Calculations on Gd4GaSbS9 (Aea2) with r2SCAN0 yield a lattice parameter a of 13.580 Å, a cell length b of 13.991 Å and a c-axis lattice parameter of 14.225 Å. Experimentally, it has a = 13.573, b = 13.896, c = 14.098 Å (293 K, diffraction, on the paper's own axes).
With CAM-B3LYP, we obtain for bismuth silicon oxide (I23) (r2SCAN-optimized structure) a calculated lowest direct bandgap of 6.79 eV.
Calculations on orpiment (As2S3) (P21/c) (on the r2SCAN+rVV10 structure) with HISS yield a calculated energy band gap of 3.12 eV. Measurements on it find a band gap of 2.5 eV (monoclinic).
With LDA, we obtain for molybdenum diiodide (Cmce) a total magnetic moment per atom of 0.00 μ_B/atom.
Calculations on titanium aluminum carbide 312 MAX phase with PBE0 (remark: without LO-TO splitting) yield a highest optical phonon frequency at Γ of 696 cm-1. When it is measured, the highest zone-centre phonon is 663.2 cm⁻¹ (Raman scattering).
Calculations on hcp Co (P63/mmc) with PBE yield a sound velocity, longitudinal of 6.27 km s⁻¹, a transverse sound velocity v_t of 3.41 km s⁻¹ and a θ_Debye of 509 K. Experiment gives Co (P63/mmc) a longitudinal speed of sound of 5.73 km/s (298 K), a transverse speed of sound of 3000 m/s and a Debye temperature of 445 K (low-temperature value).
Calculations on B1 sodium iodide with HSE06+D3 yield a clamped-ion dielectric permittivity ε(∞) of 3.31. Measurements on it find an electronic permittivity of 3.03 (NaCl type, infrared reflectivity oscillator fit).
With HSE06, we obtain for farringtonite magnesium phosphate (P2_1/c) a lattice parameter a of 5.076 Å, a cell length b of 8.240 Å and a crystallographic angle β of 120.52 °. Experimentally, it has a = 5.077, b = 8.231, c = 8.833 Å (monoclinic alpha phase, powder XRD, on the paper's own axes).